{"compound": "La2MgNiO6", "space_group": "P21/c", "method": "GGA-PBE", "volume per atom [Å^3/atom]": 11.8}
{"compound": "PbLuO2Cl", "space_group": "P2_1/m", "method": "HSE", "volume per atom [Å^3/atom]": 19.6}
{"compound": "Sr3Bi2Si3O12", "space_group": "Ia-3d", "method": "r²SCAN", "volume per atom [Å^3/atom]": 13.8}
{"compound": "CaGeB2O6", "space_group": "C2/c", "method": "r²SCAN", "volume per atom [Å^3/atom]": 8.7}
{"compound": "CsAsF6", "space_group": "P4_2/mmc", "method": "GGA-PBE", "volume per atom [Å^3/atom]": 38.7}
{"compound": "Mg4TiGe3O12", "space_group": "R3", "method": "HSE", "volume per atom [Å^3/atom]": 9.8}
{"compound": "osarsite (OsAsS)", "method": "r²SCAN", "volume per atom [Å^3/atom]": 16.4}
{"compound": "Rb3MnO4", "space_group": "P2_1/m", "method": "GGA-PBE", "volume per atom [Å^3/atom]": 20.9}
{"compound": "BPS3", "space_group": "P2_12_12_1", "method": "r2SCAN+rVV10", "volume per atom [Å^3/atom]": 22.9}
{"compound": "CdXe2Br2", "space_group": "P-3m1", "method": "r2SCAN+D4", "volume per atom [Å^3/atom]": 39.7}
{"compound": "CoVF9", "space_group": "P1", "method": "r2SCAN+U", "volume per atom [Å^3/atom]": 12.6}
{"compound": "high-pressure clinoenstatite (MgSiO3)", "method": "HSE", "volume per atom [Å^3/atom]": 10.2, "measured": "MgSiO3 (Pbca): volume 10.40 Å³/atom (diffraction)"}
{"compound": "Ti5VSb2", "space_group": "P-4m2", "method": "r²SCAN", "volume per atom [Å^3/atom]": 17.3}
{"compound": "(NS2Cl2)2(S2O3)", "space_group": "P1", "method": "r2SCAN+D3", "volume per atom [Å^3/atom]": 20.7}
{"compound": "Ra3As2S8", "space_group": "C2/c", "method": "r2SCAN+rVV10", "volume per atom [Å^3/atom]": 28.1}
{"compound": "Ir2Cu", "space_group": "P-6m2", "method": "r²SCAN", "volume per atom [Å^3/atom]": 13.5}